Ir3Sc4 (R-3m, No. 166), under uniaxial strain of -1% in the [11-20] direction by hybrid DFT (HSE06) -> calculated energy gap 0.00 eV
CuLa4PdZn2 (P-6m2, No. 187) by HSE03 -> calculated energy gap 0.00 eV
ordered Hf0.8Zr0.2S1.2Se0.8 (P3m1, No. 156), at a pressure of 0.5 GPa by HSE06+D3 -> calculated energy gap 1.23 eV
Al7As4Sb3 (R3, No. 146), under uniaxial strain of +2.4% in the [0001] direction by mTASK -> calculated energy gap 2.35 eV; vs measured: Al7As4Sb3 (alloy, F-43m): band gap 1.64 eV (film, photocurrent spectrum)
BaIn2O4 (R-3m, No. 166), +3.6% shear deformation between [1-100] and [11-20] by DFT (LDA) -> calculated energy gap 0.96 eV; vs measured: unstrained BaIn2O4 (monoclinic, P21/c): band gap 2.8 eV (powder, diffuse reflectance)
AsCrRh (P-62m, No. 189), two-up, one-down spin sequence by SOGGA11 -> calculated energy gap 0.00 eV; vs measured: AsCrRh (P-62m): band gap 0 eV (a metal, no gap)
IrNbTa (Fmmm, No. 69) by hybrid DFT (HSE06) -> calculated energy gap 0.00 eV
ordered InTe0.5Se0.5 (P3m1, No. 156), P3m1 ordered phase, 0% dissimilar pairs by HSE06+D3 -> calculated energy gap 0.91 eV
Co2Cu3Zr3 (P-62m, No. 189), under uniaxial strain of -0.75% in the [0001] direction by MS-PBEl -> calculated energy gap 0.00 eV
NbSSe7Sn3 (P3m1, No. 156) by rVV10 -> calculated energy gap 0.00 eV
As2Ga3In3N3P (P1, No. 1), at a pressure of 3 GPa by DFT-PBEsol -> calculated energy gap 0.00 eV
tetragonal dimolybdenum boride (I4/mcm, No. 140), under uniaxial strain of +1% in the [001] direction by DFT (LDA) -> calculated energy gap 0.00 eV; vs measured: unstrained Mo2B (I4/mcm): band gap 0 eV (a metal, no gap)
C4Nb4Zr (I4/m, No. 87), lattice fixed to that of Hf4ZrC4 by DFT (r2SCAN) -> calculated energy gap 0.00 eV
Mo3S7TaTe (P3m1, No. 156) by PBEsol+DMFT -> calculated energy gap 0.00 eV
SiTiZr (Pnma, No. 62), lattice fixed to that of ZrNiSi by SOGGA -> calculated energy gap 0.00 eV
C8H20AuF6N4P (C2/m, No. 12) by r²SCAN+D3(BJ) -> calculated energy gap 3.74 eV
C10H8I2N2Pt (C2/c, No. 15) by rVV10 -> calculated energy gap 1.47 eV
2H delafossite copper(I) gallium oxide, under uniaxial strain of +2% in the [0001] direction, other dimensions fixed by r²SCAN0 -> calculated energy gap 3.27 eV; vs measured: unstrained CuGaO2 (phase not stated): optical gap 3.6 eV (direct absorption edge, at F and L points)
In2Se3 (R-3m), at 2 GPa by hybrid DFT (HSE06) -> calculated energy gap 0.00 eV; vs measured: In2Se3 (β, R-3m) at ambient pressure: band gap 1.42 eV (single crystal, extrapolated to 0 K, assuming intrinsic conduction, electrical conductivity)
CuPd3Pt2 (P4/mmm, No. 123), under uniaxial strain of +1.6% in the [100] direction, other dimensions fixed by DFT (r2SCAN) -> calculated energy gap 0.00 eV
Cd2HgTe3 (Imm2, No. 44) by MN15 -> calculated energy gap 1.64 eV
BiI (bismuth(I) iodide) (Pm-3m, No. 221) by rev-vdW-DF2 -> calculated energy gap 0.00 eV; vs measured: BiI (C2/m): band gap 0.14 eV (ARPES on cleaved)
ordered NaIn0.5Ga0.5Te2 (Amm2, No. 38) by LMBJ -> calculated energy gap 1.33 eV
AlCoRuTa (Pmmm, No. 47) by HISS -> calculated energy gap 0.00 eV
Mo6Ta2W (C2/m, No. 12), under uniaxial strain of -1% in the [001] direction by hybrid DFT (HSE06) -> calculated energy gap 0.00 eV
Sr2AlNbO6 (strontium aluminum niobate) (C2/m, No. 12), lattice fixed to that of Sr2TiNbO6 by hybrid DFT (HSE06) -> calculated energy gap 4.46 eV
CuI5Na4 (R-3m, No. 166) by GW (G₀W₀@r²SCAN) -> calculated energy gap 3.48 eV
Fe2NiPd3Pt2 (Amm2, No. 38) by DFT-PBEsol -> calculated energy gap 0.00 eV
YFeIrSi2 (I-4m2), -2% biaxial strain in the (001) plane by hybrid DFT (HSE06) -> calculated energy gap 0.00 eV
K2MgS4Sn (P-42m, No. 111) by hybrid DFT (HSE06) -> calculated energy gap 2.47 eV
Pb3SSeTe (C2/m, No. 12), ε_biax = -2.4% in the (100) plane by DFT (LDA) -> calculated energy gap 0.16 eV
Ca2GaPd6 (C2/m, No. 12), under uniaxial strain of +2% in the [100] direction by hybrid DFT (HSE06) -> calculated energy gap 0.00 eV